| Formula | Space group | Functional | Remark | Result | observed |
|---|---|---|---|---|---|
| cubic Laves phase GdPt2 | - | vdW-DF2 | - | a-axis lattice constant 7.970 angstrom | a = 7.635 Å (MgCu2 type, X-ray diffraction) |
| Ba4B11O20F | Cmc21 | revTPSS | - | a-axis lattice constant 18.951 angstrom; unit cell dimension b 10.763 angstrom; lattice constant c 8.683 angstrom | a = 18.811, b = 10.715, c = 8.603 Å (296 K, diffraction, on the paper's own axes) |
| Cs3Bi2Br9 perovskite | - | vdW-DF2 | - | a-axis lattice constant 8.167 angstrom; lattice constant c 10.138 angstrom | a = 7.972, c = 9.867 Å (diffraction) |
| MnBr2 | P-3m1 | SCAN | - | a-axis lattice constant 3.849 angstrom; lattice constant c 6.425 angstrom | a = 3.868 Å (CdI2 type) |
| Ga4SnSe7 | Pc | revPBE+D3 | D3 may have made this false | a-axis lattice constant 7.572 angstrom; unit cell dimension b 6.607 angstrom; lattice constant c 12.933 angstrom; unit cell parameter beta 106.74 deg | a = 7.577, b = 6.666, c = 13.023 Å (293 K, X-ray diffraction, on the paper's own axes) |
| B2 HfRu | - | HSE06 | - | a-axis lattice constant 3.218 angstrom | a = 3.233 Å (diffraction) |
| rock-salt TiN | - | PBE | - | a-axis lattice constant 4.247 angstrom | a = 4.23 Å |
| farringtonite (Mg3(PO4)2) | - | r²SCAN | - | a-axis lattice constant 5.085 angstrom; unit cell dimension b 8.208 angstrom; lattice constant c 8.847 angstrom; unit cell parameter beta 120.93 deg | a = 5.079 Å (298 K, powder XRD, on the paper's own axes) |
| CoTiO3 | R-3 | r2SCAN+D4 | - | a-axis lattice constant 5.043 angstrom; lattice constant c 13.792 angstrom | a = 5.066, c = 13.918 Å (ilmenite type, 298 K, X-ray diffraction) |
| NaSi3BO8 | P-1 | MS2 | - | a-axis lattice constant 6.810 angstrom; unit cell dimension b 7.179 angstrom; lattice constant c 7.437 angstrom; interaxial angle alpha 115.17 deg; unit cell parameter beta 100.76 deg; angle between the a and b axes 106.93 deg | a = 7.839, b = 12.373, c = 6.807 Å (triclinic feldspar, B ordered in T1o, single crystal, 300 K, C-1 setting, single-crystal X-ray diffraction, on the paper's own axes) |
| In2Te3 | Imm2 | PBEsol | - | a-axis lattice constant 4.361 angstrom; unit cell dimension b 13.042 angstrom; lattice constant c 6.154 angstrom | - |
| Ba2GdInTe5 | Cmc21 | r²SCAN | - | a-axis lattice constant 4.584 angstrom; unit cell dimension b 20.522 angstrom | a = 4.501 Å (153 K, X-ray diffraction, on the paper's own axes) |
| A15 Mo3Al | Pm-3n | PBE | - | a-axis lattice constant 4.966 angstrom | a = 4.96 Å (cP8) |
| Tl3TaS4 | I-43m | HSE06+D3 | - | a-axis lattice constant 7.573 angstrom | a = 7.67 Å (diffraction) |
| Th3P4-type Nd3Te4 | - | HSE06+D3 | - | a-axis lattice constant 9.312 angstrom | a = 9.43 Å (diffraction) |
| ZrSiO4 | I41/amd | r²SCAN | - | a-axis lattice constant 6.624 angstrom; lattice constant c 5.988 angstrom | a = 6.61, c = 6 Å (zircon) |
| Ni3S2 | R32 | BLYP | - | a-axis lattice constant 5.851 angstrom; lattice constant c 7.309 angstrom | a = 5.741, c = 7.139 Å (heazlewoodite) |
| CuSO4·5H2O | P-1 | LAK | - | a-axis lattice constant 5.996 angstrom; unit cell dimension b 6.069 angstrom; lattice constant c 10.561 angstrom; interaxial angle alpha 77.25 deg; unit cell parameter beta 82.44 deg; angle between the a and b axes 72.44 deg | a = 5.968, b = 6.096, c = 10.637 Å (single crystal, 100 K, single-crystal X-ray diffraction, on the paper's own axes) |
| K2Si2O5 | Cc | BEEF-vdW | - | a-axis lattice constant 16.629 angstrom; unit cell dimension b 11.459 angstrom; lattice constant c 10.102 angstrom; unit cell parameter beta 115.90 deg | - |
| Heusler Ni2TiGa | Fm-3m | HSE06 | - | a-axis lattice constant 5.835 angstrom | a = 5.88 Å (diffraction) |
| Li2CdGeS4 | Pmn21 | r2SCAN+D4 | - | a-axis lattice constant 7.749 angstrom; unit cell dimension b 6.809 angstrom; lattice constant c 6.373 angstrom | a = 7.737, b = 6.85, c = 6.369 Å (296 K, diffraction, on the paper's own axes) |
| Heusler Co2FeGe | Fm-3m | LDA | - | a-axis lattice constant 5.579 angstrom | a = 5.738 Å (298 K) |
| CeRh3 | Pm-3m | HSE06+D3 | - | a-axis lattice constant 3.947 angstrom | a = 4.023 Å (diffraction) |
| wolframite InTaO4 | P2/c | PBE+D3 | - | a-axis lattice constant 4.859 angstrom; unit cell dimension b 5.838 angstrom; lattice constant c 5.192 angstrom; unit cell parameter beta 91.31 deg | a = 4.829, b = 5.779, c = 5.159 Å (powder XRD, on the paper's own axes) |
| kalininite (ZnCr2S4) | - | r2SCANh | - | a-axis lattice constant 10.004 angstrom | a = 9.94 Å (H1_1 (spinel type), diffraction) |
| ZrCl3 | P63/mcm | HSE06+D3 | - | a-axis lattice constant 6.264 angstrom; lattice constant c 6.028 angstrom | a = 6.384, c = 6.134 Å (β) |
| sillenite Bi12TiO20 | - | rVV10 | - | a-axis lattice constant 10.313 angstrom | a = 10.176 Å (γ, bcc sillenite) |
| ilmenite NiTiO3 | R-3 | optB86b-vdW | - | a-axis lattice constant 5.034 angstrom; lattice constant c 13.659 angstrom | a = 5.03, c = 13.79 Å |
| AlCl3 | C2/m | r2SCAN+D4 | - | a-axis lattice constant 5.935 angstrom; unit cell dimension b 10.273 angstrom; lattice constant c 6.181 angstrom; unit cell parameter beta 108.19 deg | a = 5.914, b = 10.234, c = 6.148 Å (diffraction structure refinement, on the paper's own axes) |
| LuCd4O(BO3)3 | Cm | r2SCAN+rVV10 | - | a-axis lattice constant 7.896 angstrom; unit cell dimension b 15.654 angstrom; lattice constant c 3.426 angstrom; unit cell parameter beta 99.49 deg | - |
| Be3Al2Si6O18 beryl | - | MS2 | - | a-axis lattice constant 9.209 angstrom; lattice constant c 9.204 angstrom | a = 9.208, c = 9.197 Å (beryl) |
| zinc-blende AlP | F-43m | PBEsol | - | a-axis lattice constant 5.474 angstrom | a = 5.467 Å (cubic, 298 K) |